First-principles data

Within r2SCAN, NaLaTa₂O₇ [I4̄m2, no. 119] is found to have an average volume per atom of 14.7 Å^3/atom.
YCoGa [Pnma, no. 62] was studied in r2SCAN, where its average volume per atom equals 18.2 Å^3/atom.
NaMnCrF6 [P321] was studied in r2SCAN+U, where its average volume per atom equals 12.9 Å^3/atom. In experiments on NaMnCrF6 (P321), the volume is 12.98 Å³/atom (diffraction).
ScTi₉N₉ [P1̄, no. 2] was studied in r2SCAN, where its average volume per atom equals 10.1 Å^3/atom.
HfIrGe [Pnma] (no spin) was studied in r2SCAN, where its average volume per atom equals 16.4 Å^3/atom.
B1 HoS was studied in r2SCAN+rVV10, where its average volume per atom equals 20.3 Å^3/atom. Experimentally, it has a volume of 20.10 Å³/atom (diffraction).
6R-CaGe₂ [R3̄m, no. 166] was studied in r2SCAN, where its average volume per atom equals 23.4 Å^3/atom.
Na₂CdCl₄ [Pbam, no. 55] was studied in r2SCAN+rVV10, where its average volume per atom equals 23.0 Å^3/atom.